Calculations on Mg2ZnCd2O5 (space group Cm) with LDA (remark: doubtful) yield a hole mass (harmonic mean over directions) of 0.531 m_e. Calculations on I_Te in BiSbSe₂Te (space group R3m, No. 160) (1 in 7) with LDA (remark: doubtful: it includes the strain energy of another functional's geometry) yield a substitution energy of -0.3 eV. With PBE, we obtain for IrTe2 (space group C2/m) a density of states within about 0.2 eV of the Fermi level of 0.195 states/eV per atom. Calculations on a neutral Pt vacancy in L11 PtCu (space group R-3m) (32-atom cell) with PBEsol yield a mean outward shift of the defect site's first shell of neighbours of -0.049 Å and a largest shift of a host atom of 0.058 Å. Calculations on Cd₃HgSe₂S₂ (space group Pm, No. 6) with PBE+D3 (remark: doubtful: it includes the strain energy of another functional's geometry) yield an energy of mixing from Cd3HgSe4 and Cd3HgS4 in the Pm structure of 2.095 meV/atom. Calculations on PbSi₃CGe₃(010) (space group Cm, No. 8) (11.5 Å film) with LDA yield a work function of 4.6 eV. Calculations on ordered Ge₀.₅Si₀.₅O₂(010) (space group Cmmm, No. 65) (15.3 Å film) with PBEsol+D3(BJ) yield an electron affinity of 5.5 eV. With PBEsol, we obtain for In₂GaP₃ (space group P3m1, No. 156) a lattice constant a of 4.054 Å and a lattice constant c of 9.949 Å. With PET-OMat-S (machine-learned potential), we obtain for IrPd2NiGe2 (space group P-4m2) an elastic constant C44 of 26.51 GPa. With LDA (VWN), we obtain for HfTi3Si2Ge2 (space group Fmmm) (remark: doubtful: it includes the strain energy of another functional's geometry) an energy of mixing from Ti2SiGe and Hf2SiGe in the Pmmm structure of 19.02 meV/atom. With PBE+D3(BJ), we obtain for a two-dimensional structure of As₂Se₃ (space group C2/m, No. 12) (1 layer) a theoretical smallest direct gap of 0.918 eV. Measurements on bulk As2Se3 (phase not stated) find a smallest direct gap of 2.2 eV (single crystal, optical absorption and photoconduction). Calculations on a neutral Sb vacancy in NiFeSb (space group R3m) (24-atom cell, from the pure elements) with r2SCAN+rVV10 (remark: doubtful: it includes the strain energy of another functional's geometry) yield a defect formation energy of 3.9 eV. Calculations on Au_Pt in tetragonal PtO (1 in 16) with SCAN (remark: doubtful: it includes the strain energy of another functional's geometry) yield a substitution energy of 0.7 eV. Calculations on A15 Nb₃Pb with PBEsol yield a density of states within about 0.4 eV of the Fermi level of 1.149 states/eV per atom. With PBE, we obtain for V_In⁰ (site 2 of 4) in ordered In₀.₈Ga₀.₂P (space group Cm, No. 8) (30-atom cell, from the pure elements) (remark: doubtful) a defect formation energy of 4.0 eV. With HSE06, we obtain for In2SbP (space group P-4m2) a theoretical band gap of 0.3 eV. With PBE, we obtain for TaNbO₅ (space group P2/m, No. 10) (remark: doubtful: it includes the strain energy of another functional's geometry) an energy of formation of -2.8 eV per atom. With PBEsol, we obtain for MgHgZn2S4 (space group P3m1) (remark: doubtful) a mean electronic relative permittivity of 6.299 and a long-wavelength refractive index (mean over directions) of 2.510. With revPBE, we obtain for the (010) surface of CsPbBr3 (space group Pnma) (6.7 Å film) an ionization potential of 5.7 eV. Measurements on CsPbBr3 (orthorhombic perovskite, Pnma) find an ionisation energy of 6.53 eV (film, UPS with fitted band onset). Calculations on a sheet of HfSnSe4 (space group C2/m) (2 layers) with PBE+D3(BJ) yield a density of states within about 0.2 eV of the Fermi level of 0.213 states/eV per atom. With RPBE, we obtain for Ga_Zn (site 2 of 5) in HgZn₅SeTe₅ (space group P3m1, No. 156) (1 in 15) (remark: doubtful: it includes the strain energy of another functional's geometry) a substitution energy of 0.5 eV. Calculations on NbWMoS6 (space group Cm) with LDA yield a density of states within about 0.2 eV of the Fermi level of 0.341 states/eV per atom. With PBEsol, we obtain for Zr_Hf⁰ (site 2 of 2) in Hf₂ZrTiSi₈ (space group Pm, No. 6) (24-atom cell, from the pure elements) (remark: doubtful: it includes the strain energy of another functional's geometry) a defect formation energy of -0.1 eV. Calculations on GaAlO₃(112̄0) (space group R3c, No. 161) (7.3 Å film) with PBE (remark: doubtful: it includes the strain energy of another functional's geometry) yield a surface energy of 1.5 J/m². Calculations on Mg3Cd5Zn2S6Se4 (space group P1) with r2SCAN yield a hole mass (harmonic mean over directions) of 0.704 m_e and an energy of mixing from Cd4ZnS3Se2 and Mg4ZnS3Se2 in the Imm2 structure of -2.047 meV/atom. Calculations on ordered CdS₀.₈Se₀.₂(100) (space group Imm2, No. 44) (8.3 Å film) with PBEsol+D3 (remark: doubtful: it includes the strain energy of another functional's geometry) yield a surface energy of 0.6 J/m². With PBEsol, we obtain for ordered Cs₀.₅K₀.₅F(110) (space group P4/mmm, No. 123) (5.7 Å film) a surface energy of 0.1 J/m². Calculations on Mg₂TiSiO₆ (space group R3, No. 146) with PBEsol yield a lattice constant a of 4.922 Å and a lattice constant c of 13.56 Å. Calculations on antipolar orthorhombic HfO₂(001) (15.1 Å film) with HSE06 yield a theoretical band gap of 4.8 eV. In experiments on bulk HfO2 (phase not stated), the band gap is 5.68 eV. Calculations on a two-dimensional structure of ordered Sn₀.₇₅Ge₀.₂₅O (space group P2₁, No. 4) (2 layers) with LDA (remark: doubtful) yield an ionization potential of 4.9 eV. Calculations on a two-dimensional structure of ordered In₀.₅Ga₀.₅S with PET-OMat-S (machine-learned potential) (remark: doubtful: the cell and its end members may not have kept one structure) yield an energy of mixing from InS and GaS as such sheets of 9.769 meV/atom. Calculations on V_B⁰ in a sheet of BP (32-atom cell) with PBE yield a largest spin moment on one atom of 0.111 μB.